First-principles data

With MACE-MPA-0 (machine-learned potential), we obtain for VFe2 (Immm) a mean atomic volume of 12.1 Å³/atom.
With HSE, we obtain for GaAlSb2 (P3m1, trigonal) ([0001] axis strained uniaxially by +2%) a mean atomic volume of 29.5 Å³/atom.
Calculations on Heusler NbCo2Al (under biaxial strain of +1.6% in the (001) plane) with GGA-PBEsol yield a mean atomic volume of 13.0 Å³/atom.
Calculations on K2TeO4 (I-42m) with DFT-LDA yield a mean atomic volume of 24.2 Å³/atom. As measured, K2TeO4 (Pnma) has a volume of 18.52 Å³/atom (diffraction).
With r²SCAN, we obtain for LuCuO2 (P63/mmc, hexagonal) (under biaxial strain of -1% in the (10-10) plane) a mean atomic volume of 14.3 Å³/atom.
With r²SCAN, we obtain for Y3AgGa2 (P4/mmm, tetragonal) a mean atomic volume of 23.1 Å³/atom.
Calculations on Rb2AcYS4 (P2/m, monoclinic) with r²SCAN yield a mean atomic volume of 30.3 Å³/atom.
Calculations on GaBNAs (P-6m2, hexagonal) with PET-OMAD-S+D3(BJ) (machine-learned potential) (remark: doubtful: it relaxed to a cell whose proportions differ from the given one's by over 8%) yield a mean atomic volume of 15.1 Å³/atom.
Calculations on Co2NiAl (P4/mmm, tetragonal) ([110] axis strained uniaxially by -3%) with HSE yield a mean atomic volume of 11.5 Å³/atom.
Calculations on MoSnPtS6 (Cm, monoclinic) with r2SCAN+rVV10 yield a mean atomic volume of 20.6 Å³/atom.
With r²SCAN, we obtain for LiCuInAlTe4 (I-4, tetragonal) ([110] axis strained uniaxially by +3%) a mean atomic volume of 30.4 Å³/atom.
Calculations on AuGeSb (P3m1, trigonal) with GGA-PBEsol yield a mean atomic volume of 21.5 Å³/atom.
Calculations on coloradoite (HgTe) (under biaxial strain of +1.2% in the (001) plane) with PET-MAD-S 1.6+D3(BJ) (machine-learned potential) yield a mean atomic volume of 35.0 Å³/atom. As measured, unstrained HgTe (F-43m) has a volume of 34.01 Å³/atom (diffraction).
With N12, we obtain for KNa4CuO2Se (P4/mmm) (-3% uniaxial strain along [001]) a mean atomic volume of 20.3 Å³/atom.
With TM, we obtain for PdCdAu2 (F222, orthorhombic) a mean atomic volume of 16.9 Å³/atom.
Calculations on Ag3Pt (I4/mmm, tetragonal) with DFT-LDA yield a mean atomic volume of 15.7 Å³/atom.
Calculations on CsRbLiRhBr6 (P3m1, trigonal) (under biaxial strain of +1.5% in the (11-20) plane) with r²SCAN yield a mean atomic volume of 31.9 Å³/atom.
Calculations on InGaP2 (P3m1, trigonal) (external pressure of 1.5 GPa) with GFN1-xTB (tight binding) yield a mean atomic volume of 23.6 Å³/atom.
Calculations on Mg3VO4 (P2/c, monoclinic) with HSE yield a mean atomic volume of 9.4 Å³/atom.
Calculations on MoNi2 (Fd-3m) with r²SCAN yield a mean atomic volume of 11.9 Å³/atom.
Calculations on CuS2 (Pnnm, orthorhombic) with r2SCAN+D3(BJ) yield a mean atomic volume of 16.0 Å³/atom. When CuS2 (P21) is measured, the volume is 15.50 Å³/atom (293 K, diffraction).
With HSE, we obtain for CaZnBi (I4/mmm, tetragonal) a mean atomic volume of 26.3 Å³/atom.
Calculations on HSF (P212121, orthorhombic) with PET-OMat-S+D3(BJ) (machine-learned potential) yield a mean atomic volume of 12.2 Å³/atom.
With GGA-PBEsol, we obtain for Lu2Ti2O7 (C2/m, monoclinic) ([001] axis strained uniaxially by -1.5%) a mean atomic volume of 14.0 Å³/atom.